Formula, Symmetry, Case, measured, Method, Remark, Result
Al4Pb, R-3m, -, -, DFT-r2SCAN, -, mean density of states in a window of roughly ±0.2 eV centred on E_F 0.399 states/eV per atom
Co2PF, R-3m, -, -, DFT (LDA), doubtful: it includes the strain energy of another functional's geometry, E_form -0.69 eV/atom
ordered Nb0.75Ta0.25O2, Cmmm, -, -, DFT-r2SCAN, -, E_form -2.78 eV/atom
1T-SnSSe, -, -, -, DFT (LDA), -, E_form -0.42 eV/atom
α-quartz SiO2, P3221, +3% uniaxial strain along [1-100], unstrained SiO2 (P3121): volume 12.58 Å³/atom (diffraction), DFT-PBEsol, -, volume 13.2 Å3/atom
pyrite-type OsSe2, -, -, "formation enthalpy -0.4698 eV/atom (powder, 298 K, torsion effusion decomposition pressures)", PET-MAD-S 1.6 (machine-learned potential), -, E_form -0.29 eV/atom
NiIrGeSi, Pmc2_1, uniaxially strained by +2.4% along [001], -, DFT (LDA), -, volume 13.5 Å3/atom
Mn4NdCa3O12, Pm, -, -, PBE+U, -, volume 11.2 Å3/atom